Formula	Space group	Case	Theory	Remark	Result	experiment
Cu2TiSe3	C2/m	-	DD-r2SCANH with spin-orbit coupling	-	computed energy gap 0.62 eV	-
Nb5Ga4	P63/mcm, #193	(11-22) face	LDA	-	surface energy 2.31 J m-2	-
SrAg9Zn2	I41/amd, #141	(110) face	GGA-PBEsol	-	surface energy 0.97 J m-2	-
LuMgCrS4	Imma, #74	-	r²SCAN	-	density 4.26 g/cm^3; formation energy with respect to competing phases 50 meV per atom; cohesive energy 4.70 eV per atom	-
ScCo6As4	P-6m2, #187	-	r²SCAN	-	elastic shear modulus 84 GPa; Young's modulus 214 GPa	-
TlGa31O48	P1, #1	-	r2SCANh	-	computed electronic band gap Eg with SOC included 3.68 eV; density 6.91 g/cm^3; formation energy with respect to competing phases 91 meV per atom	-
Ba3O2Br	P21/m, #11	-	r²SCAN	-	E_f -2.49 eV per atom	-
HgZn3Te4	Pmn21, #31	phosphorus dopant on a tellurium site	the study of a defect (r2SCAN+rVV10, against HSE06's band edges)	-	defect formation energy E_f (EF at midgap, most favorable chemical potentials) 0.34 eV; defect formation energy at mid-gap on the lowest-energy site under the most favorable growth conditions 0.34 eV	-
defect chalcopyrite ZnAl2Se4	-	-	r2SCAN+rVV10	-	computed energy gap 2.88 eV	band gap 3.52 eV (at 13 K, by optical spectroscopy, on a single crystal)
Ba3Al3N5	P-1, #2	-	r2SCAN+rVV10	-	bulk modulus 105 GPa	-
Cs2Pd3Se4	Fmmm	neutral Pd vacancy	r2SCAN+rVV10	-	change in net spin moment caused by a single vacancy 2 μ_B	-
M'-fergusonite HoTaO4	-	-	r²SCAN	-	bulk modulus 164 GPa	-
Sc6As5S	C2/m, #12	-	r²SCAN	-	density 4.67 g/cm^3; formation energy with respect to competing phases -3 meV per atom; cohesive energy 5.16 eV per atom; electronic DOS g(EF) 0.18 per eV per atom	-
YHfAs2	R-3m, #166	-	r²SCAN	-	bulk modulus 106 GPa	-
C49 TiSi2	-	phosphorus interstitial	r²SCAN	with the framework broken	binding energy for single-P insertion -4.52 eV	-
perovskite DyCoO3	-	-	r²SCAN	4f moments left out	magnetic moment 0.00 μ_B/atom	-
Pb6Ta8O25	C2, #5	-	the study of doping limits (r2SCAN, against HSE06's band edges)	-	n-type Fermi-level limit below EC 0.26 eV; p-type doping limit relative to the valence band maximum 0.49 eV	-
Sc3Bi2Te	P-62m, #189	-	r2SCAN+rVV10	-	cell volume per atom 26.7 Å³ per atom	-
AgAsSe3F6	C2/m, #12	-	r2SCAN+rVV10	-	E_f -1.57 eV per atom	-
LaPd2Ga	Pnma, #62	(001) face	r²SCAN	-	workfunction 3.25 eV	-
C15 TaV2	Fd-3m, #227	(100) face	LDA	-	surface energy 3.21 J m-2	-
W2Mo3Si3	Ibam, #72	-	r²SCAN	-	cell volume per atom 14.2 Å³ per atom	-
Mn3Fe9Co	P1, #1	(021) face	r²SCAN	-	surface energy 2.44 J m-2	-
V4Cr5	I4/mmm, #139	-	r²SCAN	-	magnetic moment 0.00 μ_B/atom	-
edgarbaileyite (Hg6Si2O7)	-	-	r2SCAN+rVV10	-	density 9.17 g/cm^3; formation energy with respect to competing phases -34 meV per atom; cohesive energy 3.70 eV per atom	density 9.4 g/cm³ (edgarbaileyite, directly measured)
Sc3Ga2Ge3	Cmcm, #63	(021) face	r²SCAN	-	surface energy 0.98 J m-2	-
MgTiN2	R32	-	r²SCAN	-	density 4.25 g/cm^3; formation energy with respect to competing phases -119 meV per atom; cohesive energy 5.56 eV per atom	-
Ti5Re11	Pm-3m, #221	-	r²SCAN	-	cell volume per atom 14.8 Å³ per atom	-
spinel Ni2GeO4	-	neutral nickel vacancy	r²SCAN	-	change in net spin moment caused by a single vacancy 0.40 μ_B	-
Dy2MoO6	C2/c, #15	-	HSE	4f levels left out	computed minimum vertical gap between the valence and conduction bands 3.59 eV	-
Nb6NiRh	Pm-3, #200	-	a learned potential, on slabs that it relaxed and DFT didn't	-	Wulff-averaged surface energy from slabs optimized by a machine learning interatomic potential without DFT relaxation 2.85 J m-2; percentage area of the dominant form in the equilibrium habit, from slabs optimised with a machine-learned interatomic potential and not DFT 42.8 %; flatness of the equilibrium crystal shape from slabs relaxed with a machine-learning potential rather than DFT 1; elongation of the equilibrium crystal shape from slabs relaxed with a machine-learned potential rather than DFT 1; Wulff shape sphericity (MLIP-relaxed slabs, no DFT relaxation) 0.98	-
ZnMo2O4	Fd-3m, #227	(111) face	r2SCAN+U	with the H2O split	E_ads(H2O) on a metal or metalloid ion -1.87 eV; cation-site adsorption energy of H2O relative to that of NH3 -0.15 eV	-